First-principles data

formula & space group & system & method & remark & result & observed \\
\hline
cubic Ti4CN3 & Pm-3m & +1% strain along the [110] axis, no transverse cell relaxation & PBEsol & - & mean distance to the nearest neighbour 2.112 Å; shortest distance from C to its first shell of neighbours 2.112 Å; longest distance from C to its first shell of neighbours 2.123 Å & - \\
monoclinic Ni2FeTi2Zr & P21/m & - & PBEsol & - & shortest distance from Fe to its first shell of neighbours 2.520 Å; longest distance from Fe to its first shell of neighbours 2.995 Å & - \\
tetragonal CdPd5As & P4/mmm & - & r2SCAN & - & volume 16.2 Å³/atom & - \\
clinopyroxene MgGeO3 & C2/c & uniaxial strain ∥ [001]: +3% & PBE & - & longest distance from O to its first shell of neighbours 1.848 Å; mean transverse strain -0.659 % & - \\
YScIn2N4 & Pmm2 & +1.6% uniaxial strain along [100] & optB86b-vdW & - & volume 13.0 Å³/atom & - \\
trigonal MoHfN2 & P3m1 & - & PET-OMat-S (machine-learned potential) & - & elastic constant C44 172.5 GPa; Poisson's ratio (Hill average) 0.271; longitudinal speed of sound in a polycrystal 6.429 km/s; transverse speed of sound in a polycrystal 3.606 km/s; elastic Debye temperature 535.9 K & - \\
tetragonal RbCs2I3 & I4/mmm & - & MACE-MPA-0+D3(BJ) (machine-learned potential) & - & energy of formation -1.80 eV/atom & - \\
ZnIn2S2Se2 & Cmm2 & - & PBEsol & - & computed band gap 1.02 eV & - \\
rhombohedral SnZn2GeO6 & R3 & - & rigid-ion Morse (force field) & - & lowest optical phonon at the zone centre (negative if imaginary) 133.4 cm⁻¹ & - \\
LaYAl2O6 & I-42m & - & SevenNet-l3i5 (machine-learned potential) & - & lowest optical phonon at the zone centre (negative if imaginary) -129.6 cm⁻¹ & - \\
cubic TiCo & Pm-3m & - & PBE & - & spin polarisation near the Fermi level 29.80 % & - \\
trigonal CdMgTe2 & P3m1 & at 4 gigapascals & PBEsol & - & lowest optical phonon at the zone centre (negative if imaginary) 20.14 cm⁻¹; mean electronic relative permittivity 6.874; long-wavelength refractive index (mean over directions) 2.622 & - \\
rhombohedral Ge3Si3N8 & R-3m & - & SevenNet-0 (machine-learned potential) & - & bulk modulus 267 GPa & - \\
Hg2SeTe & P-4m2 & -4.5% uniaxial strain along [001] & PBE & - & energy relative to the unstrained cell 3.980 meV/atom; uniaxial stress, positive in tension -0.797 GPa & - \\
cubic CsGeI3 & Pm-3m & - & AM05 & - & shear modulus (Hill average) 11.45 GPa; Young's modulus (Hill average) 28.58 GPa; elastic constant C11 43.43 GPa; elastic constant C12 6.62 GPa; elastic constant C44 8.25 GPa & - \\
RuCo5Ni & Cm & +1.2% uniaxial strain along [010] & PET-OMat-S (machine-learned potential) & - & energy relative to the unstrained cell 1.240 meV/atom; uniaxial stress, positive in tension 2.834 GPa & - \\
cubic AgBa2Sb & Fm-3m & (110)-plane biaxial strain: -0.5% & PBE & - & lowest optical phonon at the zone centre (negative if imaginary) 54.52 cm⁻¹ & - \\
monoclinic Ge4S2SeTe & Pm & - & rev-vdW-DF2 & - & energy of formation -0.24 eV/atom & - \\
monoclinic Hg2Li4SiGeO8 & Pm & - & r2SCAN & doubtful & hole mass (harmonic mean over directions) 1.430 m_e & - \\
SnSi2Ge3 & I-4m2 & +3% biaxial strain in the (001) plane & PBEsol & doubtful & energy relative to the unstrained cell 14.71 meV/atom & - \\
CoNiSi4 & P4/mmm & +1.5% biaxial strain in the (001) plane & PBEsol & - & strain normal to the (001) plane -1.617 % & - \\
w-InN & - & - & PBEsol & without LO-TO splitting & top optical phonon 560 cm-1 & InN (F-43m): highest zone-centre phonon 457 cm⁻¹ (film, Raman scattering) \\
CdZnSeTe & P3m1 & +2.25% biaxial strain in the (11-20) plane & PBEsol & - & hole mass (harmonic mean over directions) 0.123 m_e & - \\
trigonal AlInCu2O4 & P-3m1 & (0001)-plane biaxial strain: -0.8% & PBEsol & doubtful & hole mass (harmonic mean over directions) 3.284 m_e & - \\
tetragonal Sn2Ag3Ta3 & P4mm & lattice fixed to that of Zr3Ag3Sn2 & LDA & - & mean distance to the nearest neighbour 2.889 Å; mean distance from the Ta site to its 12 nearest neighbours 3.009 Å & - \\
MgCdSn2O6 & R3 & +1.5% biaxial strain in the (11-20) plane & PBE & - & volume 12.8 Å³/atom & - \\
cubic NiFe2Si & F-43m & at 15 gigapascals & PBEsol & - & density of states within about 0.2 eV of the Fermi level 1.028 states/eV per atom; mean Fermi velocity 2.678 10⁵ m/s; spin polarisation near the Fermi level -49.90 %; largest spin moment on one atom 2.345 μB & - \\
TiWCo2 & P4/mmm & - & PET-OMat-S (machine-learned potential) & - & bulk modulus 212 GPa & - \\
tetragonal Ti2CaBaO6 & I-42m & - & r2SCAN & - & volume 12.0 Å³/atom & - \\
tetragonal SrBr2 & P42/mnm & - & r2SCAN & - & computed band gap 5.11 eV & - \\
Li8WO6 & R-3 & - & PBEsol & - & density 4.372 g/cm³; mean distance to the nearest neighbour 1.913 Å; lattice constant a 5.370 Å; lattice constant c 15.30 Å; mean distance from the W site to its 6 nearest neighbours 2.061 Å & - \\
monoclinic Nb3TaN4 & C2 & - & PBE & - & computed smallest direct gap 0.682 eV & - \\